Computed values

vdW-DF3-opt2 gives MoI2 (space group Cmce) an energy of formation of -0.35 eV/atom. In experiments on it, the formation enthalpy is -105 kJ/mol. HSE06 predicts that Co2Al5 (space group P63/mmc, no. 194) has an energy of formation of -0.31 eV/atom. In experiments on it, the formation enthalpy is -290 kJ/mol (experimental value quoted from de Boer et al.). rev-vdW-DF2 predicts that crednerite CuMnO2 has an energy of formation of -1.33 eV/atom. r2SCAN+rVV10 predicts that CsInCl3 (space group I4/m) has an energy of formation of -1.79 eV/atom. r2SCAN+D4 predicts that Lu5Ge3 (space group P63/mcm, no. 193) has an energy of formation of -0.88 eV/atom. In the lab, Lu5Ge3 (P63/mcm) shows a formation enthalpy of -744.8 kJ/mol, or -0.9649 eV/atom (298.15 K). r2SCAN gives rutile MgF2 (space group P42/mnm) an energy of formation of -3.83 eV/atom. Experimentally, MgF2 (P42/mnm) has a formation enthalpy of -263.5 kcal/mol (single crystal, 298 K). BLYP gives orthorhombic PdSe2 (remark: it relaxed far from the starting structure) an energy of formation of -0.30 eV/atom. vdW-DF-cx gives RhGa3 (space group P42/mnm, no. 136) an energy of formation of -0.41 eV/atom. Experimentally, it has a formation enthalpy of -179.6 kJ/mol (powder, high-temperature direct synthesis calorimetry).